LaAgMg<sub>3</sub>In<sub>2</sub> [P-4m2] by HSE => mean atomic volume 25.2 Å³/atom
B<sub>2</sub>AsN [P-4m2] by GFN1-xTB (tight binding) => mean atomic volume 9.6 Å³/atom
Zn<sub>6</sub>S<sub>3</sub>Se<sub>2</sub>Te [P3m1] by HSEsol+SOC => mean atomic volume 21.7 Å³/atom
SrRuO3 [I4/mcm], -1% uniaxial strain along [001] by HSE => mean atomic volume 11.9 Å³/atom [experiment: unstrained SrRuO3 (Pnma): volume = 12.08 Å³/atom (diffraction)]
ordered Cd<sub>0.25</sub>Hg<sub>0.75</sub>Te<sub>0.5</sub>Se<sub>0.5</sub> [C2] by PET-OMat-S (machine-learned potential) => mean atomic volume 33.6 Å³/atom
half-Heusler MnRhSb by r²SCAN+rVV10 => mean atomic volume 18.7 Å³/atom [experiment: volume = 19.34 Å³/atom (diffraction)]
Cs<sub>2</sub>TiF<sub>4</sub>Cl<sub>2</sub> [C2/m], at 3 GPa by r²SCAN => mean atomic volume 20.5 Å³/atom
V<sub>2</sub>RhSi<sub>2</sub> [P4/mbm] by r²SCAN+D3(BJ)-ATM => mean atomic volume 13.0 Å³/atom
LiAl3As2Se2 [P-4m2] by GGA-PBEsol => mean atomic volume 22.8 Å³/atom
TaRuIrAl [Pmmm] by DFT-LDA => mean atomic volume 14.5 Å³/atom
La<sub>2</sub>Si<sub>2</sub>O<sub>7</sub> [C2/m] by MACE-MPA-0+D3(BJ) (machine-learned potential) => mean atomic volume 14.7 Å³/atom [experiment: La2Si2O7 (P-1): volume = 13.17 Å³/atom (diffraction)]
ZnHfO<sub>3</sub> [R3c], -0.75% uniaxial strain along [1-100] by GGA-PBEsol => mean atomic volume 11.4 Å³/atom
ordered In<sub>0.4</sub>Al<sub>0.6</sub>N [I-4m2] by GGA-PBEsol => mean atomic volume 12.3 Å³/atom
GdVO<sub>4</sub> [P4/nbm], -2% uniaxial strain along [110] by GGA-PBEsol => mean atomic volume 11.8 Å³/atom [experiment: unstrained GdVO4 (I41/amd): volume = 13.86 Å³/atom (293 K, diffraction)]
V<sub>3</sub>S<sub>5</sub>Se [P3m1] by optPBE-vdW => mean atomic volume 18.6 Å³/atom
LaPdGe<sub>2</sub>Si [I4mm], -1% biaxial strain in the (100) plane by HISS => mean atomic volume 19.0 Å³/atom
rock salt TiN [Fm-3m], +0.5% biaxial strain in the (001) plane by r²SCAN+D3(BJ) => mean atomic volume 9.4 Å³/atom [experiment: unstrained TiN (Fm-3m): volume = 9.49 Å³/atom (diffraction)]
Cu3Au-type CrPt<sub>3</sub>, +1.5% biaxial strain in the (110) plane by GGA-PBEsol => mean atomic volume 14.7 Å³/atom [experiment: unstrained CrPt3 (Pm-3m): volume = 14.52 Å³/atom (diffraction)]
BaMnCoP<sub>2</sub> [I-4m2] by r²SCAN => mean atomic volume 17.9 Å³/atom
MgCdHgTe<sub>3</sub> [Cm] by DFT-LDA => mean atomic volume 33.5 Å³/atom
CaAuLi [Imm2], at 6 GPa by BEEF-vdW => mean atomic volume 20.3 Å³/atom
MgAu2AgAl2 [P-3m1] by SevenNet-l3i5 (machine-learned potential) => mean atomic volume 17.3 Å³/atom
CsPN<sub>2</sub> [Fd-3m] by r²SCAN => mean atomic volume 13.8 Å³/atom
K2NaH2F [Cm] by SevenNet-0 (machine-learned potential) => mean atomic volume 19.2 Å³/atom
CsRb2P [Fm-3m] by MS2 => mean atomic volume 37.2 Å³/atom
ScAlSi<sub>2</sub>O<sub>7</sub> [C2] by r²SCAN => mean atomic volume 10.4 Å³/atom
NiAs-type ScTe [P63/mmc] by GGA-PBEsol => mean atomic volume 24.5 Å³/atom
Li<sub>2</sub>Mg [Cmcm] by GGA-PBEsol => mean atomic volume 20.2 Å³/atom
TaS<sub>2</sub> [R-3m] by r²SCAN+rVV10 => mean atomic volume 19.9 Å³/atom [experiment: TaS2 (Fmm2): volume = 35.06 Å³/atom (diffraction)]
LiAlC<sub>2</sub>O<sub>6</sub> [R-3] by DFT-LDA => mean atomic volume 8.3 Å³/atom
Ag₄AsCuGa [P4/mmm] by HSE (remark: doubtful: it relaxed to a cell whose proportions differ from the given one's by over 8%) => mean atomic volume 17.8 Å³/atom
CaFeMnP<sub>2</sub> [I-4m2] by HSE => mean atomic volume 14.6 Å³/atom